{"formula": "Sc2Se3", "sg": "R-3m", "xc": "MACE-MPA-0+D3(BJ) (machine-learned potential)", "incompressibility [GPa]": 34}
{"formula": "NaCl-type BaSe", "case": "ε_biax = +1.5% in the (001) plane", "xc": "GGA-PBEsol", "remark": "without LO-TO splitting", "highest phonon wavenumber at q = 0 (without LO–TO splitting) [cm⁻¹]": 114, "experimental value": "unstrained BaSe (Fm-3m): highest zone-centre phonon = 100 cm⁻¹ (infrared reflection TO mode)"}
{"formula": "InAlS3", "sg": "P63/mmc", "xc": "r2SCAN+rVV10", "electron effective mass [mₑ]": 0.17}
{"formula": "MnCu7Bi4", "sg": "Amm2", "xc": "GGA-PBE", "magnetic moment [Bohr magnetons per atom]": 0.28}